First-principles data

trigonal MgGeN$_{2}$ [P3m1] (at p = 2 GPa) was studied in PBEsol (remark: doubtful), where its shortest distance from N to its first shell of neighbours equals 1.754 Å.

Measurements on HfO2 (phase not stated) find an electronic permittivity of 4 (from refractive index squared) and a refractive index of 1.95 (infrared). rutile HfO$_{2}$ was studied in PBEsol, where its lowest optical phonon at the zone centre (negative if imaginary) equals 96.40 cm⁻¹, its mean electronic relative permittivity equals 4.724, its long-wavelength refractive index (mean over directions) equals 2.173 and its birefringence (extraordinary less ordinary index) equals 0.134.

tetragonal LiBiZr$_{2}$O$_{6}$ (lithium bismuth zirconium oxide) [P4/mmm] was studied in MACE-MPA-0+D3(BJ) (machine-learned potential), where its volume equals 14.2 Å³ per atom.

eldfellite (NaFeS$_{2}$O$_{8}$) was studied in PBE, where its net magnetic moment equals 0.42 μB per atom.

hexagonal PdCuP (palladium copper phosphide) [P$\bar{6}$2m] was studied in PET-OMat-S (machine-learned potential) (remark: without LO-TO splitting), where its highest zone-center phonon frequency equals 300 cm⁻¹.

Experimentally, unstrained Ni2MnSn (L2_1 Heusler, Fm-3m) has a saturation moment per atom of 1.05 μB. Heusler Ni$_{2}$MnSn [Fm$\bar{3}$m] ((111) plane strained biaxially by -0.8%) was studied in BLYP, where its net magnetic moment equals 0.97 μB per atom.

rhombohedral Ni$_{3}$In$_{2}$PBr [R3m] was studied in PET-OMat-S (machine-learned potential), where its elastic constant C44 equals 33.63 GPa, its Poisson's ratio (Hill average) equals 0.294, its longitudinal speed of sound in a polycrystal equals 3.975 km/s, its transverse speed of sound in a polycrystal equals 2.148 km/s and its elastic Debye temperature equals 276.6 K.

trigonal TiSn$_{3}$S$_{7}$Se [P3m1] was studied in PBE+D3(BJ) (remark: doubtful: the gap is so narrow that the bands may be crossed or inverted), where its computed smallest direct gap equals 0.284 eV.

Within PET-MAD-S 1.6 (machine-learned potential), hexagonal ordered Hg$_{0.5}$Zn$_{0.5}$S [P6$_{3}$mc] is found to have a shear modulus (Hill average) of 20.14 GPa, a Young's modulus (Hill average) of 54.58 GPa, an elastic constant C11 of 85.17 GPa, an elastic constant C12 of 48.93 GPa, an elastic constant C13 of 46.46 GPa and an elastic constant C33 of 115.2 GPa.

Within mBJ, orthorhombic ordered Sn$_{0.2}$Si$_{0.8}$C [Imm2] (+1% biaxial strain in (001), no Poisson relaxation) (remark: doubtful) is found to have a hole mass (harmonic mean over directions) of 0.650 m_e.

Within PBEsol, Hf3TiN4 [C2/m] (-0.75% biaxial strain in the (010) plane) is found to have a density of states within about 0.2 eV of the Fermi level of 0.367 states/eV per atom.

Within PBE, PbSb2O6-type SrSb2O6 [P-31m] (-1.5% biaxial strain in the (0001) plane) is found to have a static dielectric constant of 9.2.

Within r²SCAN, hexagonal CdAs (cadmium arsenide) [P6$_{3}$/mmc] is found to have a formation energy of 0.12 eV per atom.

As measured, FeTi (Pm-3m) has a density of 6.5 g/cm³ (CsCl type) and a = 2.976 Å. Within PBEsol, CsCl-type FeTi is found to have a density of 6.969 g/cm³, a mean distance to the nearest neighbour of 2.523 Å, a lattice constant a of 2.913 Å and a mean distance from the Fe site to its 8 nearest neighbours of 2.523 Å.

orthorhombic AlB$_{3}$N$_{4}$ [Imm2] (at p = 1 GPa) was studied in LDA (remark: doubtful), where its mean electron effective mass equals 0.64 electron masses.

Within PET-OMat-S (machine-learned potential), SiC [R-3m] is found to have a lowest optical phonon at the zone centre (negative if imaginary) of 237.4 cm⁻¹.